DFT results

compound  space group  case  method  remark  result  measured
α-quartz BeF2  P3121  -  PBEsol  doubtful  direction-averaged hole mass mh (harmonic mean) 6.371 m_0  -
PbSi4C5  R3m  -  GFN1-xTB (tight binding)  -  bulk modulus K 180 GPa  -
SnGeSi  #74  -  WC  doubtful  DOS within ~0.2 eV of EF 0.074 states/eV per atom  -
HfZrBr4Cl4  P2  -  PBE+D3(BJ)  -  shortest Cl nearest-neighbour distance 2.315 Å; distance from Cl to its farthest first-shell neighbor 2.643 Å  -
Li2TaNbO6  R-3  +1% biaxial strain in the (0001) plane  PET-MAD-S 1.6 (machine-learned potential)  -  mean atomic volume 10.7 Å^3/atom  -
Pt2GeSi  #11  -  WC  -  DOS within ~0.2 eV of EF 0.261 states/eV per atom  -
Rb2KScF6  I4/m  -  PBEsol  -  ΔHf -3.31 eV/atom  -
rock-salt InN  Fm-3m  -  PBE+rVV10L  -  DOS within ~0.2 eV of EF 0.014 states/eV per atom; Hill shear modulus 99.09 GPa; E_VRH 247.8 GPa; C11 266.6 GPa; C12 115.2 GPa; C44 118.6 GPa  -
Lu2O3  R-3c  -  PBEsol  -  lowest optical phonon frequency at Γ (imaginary shown as negative) 110.8 cm⁻¹; average high-frequency dielectric constant 4.347; static refractive index n(0) averaged over directions 2.085; birefringence Δn (ne − no) -0.065  Lu2O3 (Ia-3): electronic permittivity 4, refractive index 1.9349 (at 589 nm)
GeSi3  R3m  +2.4% uniaxial strain along [0001], other dimensions held  Tersoff (force field)  -  E_strain 6.634 meV atom⁻¹; uniaxial stress (+ tensile, − compressive) 4.213 GPa  -
Sc4Al3N7  #71  -  PBE  -  calculated E_gap 0.48 eV  -
TiMoTe4  #187  -  r²SCAN+rVV10  -  DOS within ~0.2 eV of EF 0.232 states/eV per atom  -
zinc-blende magnesium telluride  -  -  r2SCAN  without LO-TO splitting  highest Γ-point phonon frequency 238 cm⁻¹  MgTe (phase not stated): zone-centre TO phonon 235 cm⁻¹ (300 K, Raman spectroscopy)
LaFeAl2O6  #123  -  PBE  -  net magnetic moment μ 0.50 Bohr magnetons per atom  -
Ba2GaTaO6  #123  -  PBE  -  lowest optical phonon frequency at Γ (imaginary shown as negative) 76.95 cm⁻¹; average high-frequency dielectric constant 5.142; static refractive index n(0) averaged over directions 2.268  -
W3Mo  P2/m  -  rev-vdW-DF2  -  DOS within ~0.2 eV of EF 0.502 states/eV per atom  -
tetragonal germanium disulfide  #122  -  PBE+D3(BJ)  -  Hill shear modulus 16.83 GPa; E_VRH 41.25 GPa; C11 45.62 GPa; C12 0.72 GPa; C13 28.27 GPa  GeS2 (amorphous): shear modulus 8.9 GPa, Young's modulus 20 GPa
In4PAs2Sb  #25  -  HSE06  -  calculated E_gap 0.34 eV  -
LuAl3O6  R3  -  PBEsol  -  mean atomic volume 9.6 Å^3/atom  -
ScSn3N4  #221  -  PBE  -  density 6.839 g/cm^3; avg. NN distance rNN 2.403 Å; unit-cell parameter a 4.806 Å; mean distance d_avg of the 6 nearest atoms from the N site 2.403 Å  -
strontium cerate  #156  +2.4% biaxial strain in the (0001) plane, other dimensions held  PBE  -  E_strain 14.28 meV atom⁻¹; mean biaxial stress (tension positive) 6.098 GPa  -
Ta4WC5  #166  -  PBEsol  -  DOS within ~0.2 eV of EF 0.339 states/eV per atom  -
zirconium dioxide  #137  +1% uniaxial strain along [110]  PET-MAD-S 1.6 (machine-learned potential)  -  mean atomic volume 11.4 Å^3/atom  unstrained ZrO2 (P42/nmc): volume 11.13 Å³/atom (diffraction)
Zr3SiO8  #10  on the lattice of Sn3SiO8  PBE0@PBE  -  calculated direct band gap 5.510 eV  -
Sr2TaSnO6  #123  at 5 GPa  LDA  -  calculated E_gap 0.00 eV  -
Ti2IrPdSi4  #6  +1.5% uniaxial strain along [010], other dimensions held  PBE  -  DOS within ~0.2 eV of EF 0.571 states/eV per atom; E_strain 2.362 meV atom⁻¹; uniaxial stress (+ tensile, − compressive) 3.553 GPa  -
RhMoAl2  #123  -  PBE  -  DOS within ~0.2 eV of EF 0.609 states/eV per atom; average Fermi velocity 5.402 10⁵ m/s  -
ScAlN2  #123  +1.6% biaxial strain in the (110) plane, other dimensions held  LDA  without LO-TO splitting  highest Γ-point phonon frequency 617 cm⁻¹  -
NiNbMo2  #225  -  PBE  -  VRH Poisson's ratio 0.406  -
MgCd2SSe2  P-3m1  -  r2SCAN  -  calculated direct band gap 1.657 eV  -
AgTlSe2  R-3m  -  PBEsol  -  mean atomic volume 22.6 Å^3/atom  AgTlSe2 (P-31m): volume 28.01 Å³/atom (diffraction)
Cs3TaO8  I-42m  -  LDA  -  mean atomic volume 17.3 Å^3/atom  -